DFT results

With r2SCAN+rVV10, we obtain for tetragonal NaMgSb (sodium magnesium antimonide) in P4/nmm, tetragonal an average volume per atom of 27.1 A^3/atom. Experiment gives it a volume of 27.57 Å³/atom (diffraction).